wurtzite gallium antimonide, P = 2 GPa
functional: GW (G0W0@PBEsol)
calculated lowest direct band-gap energy E_dir: 0.668 eV
expt.: GaSb (P63mc): band gap 0.84 eV (nanostructure, monochromated valence EELS onset)

trigonal mercury zinc sulfide (HgZn2S3) (space group P3m1, #156)
functional: DFT-r2SCAN
calculated lowest direct band-gap energy E_dir: 0.748 eV

Al4SeS3 (space group P3m1)
functional: PET-OMat-S+D3(BJ) (machine-learned potential)
heat of formation: -0.84 eV per atom

wurtzite gallium nitride, P = 4 GPa
functional: GW (G0W0@PBEsol)
calculated lowest direct band-gap energy E_dir: 3.325 eV
expt.: GaN (hexagonal, P63mc) at ambient pressure: band gap 3.44 eV (298 K)

NiAl5 (space group P4/mmm)
functional: EAM (force field)
bulk modulus: 81 GPa

trigonal AlBN2 (space group P3m1, #156), +3% (0001) biaxial strain
functional: PET-MAD-S 1.6 (machine-learned potential)
atomic volume: 8.6 Å^3/atom

trigonal SeTeZn2 (space group P3m1, #156), P = 4 GPa
functional: DFT-PBEsol
remark: without LO-TO splitting
maximum zone-center phonon frequency (no LO-TO splitting): 235 cm^-1

monoclinic In-Ni-Sn compound In3NiSn (space group Cm, #8)
functional: DFT-PBE
heat of formation: 0.05 eV per atom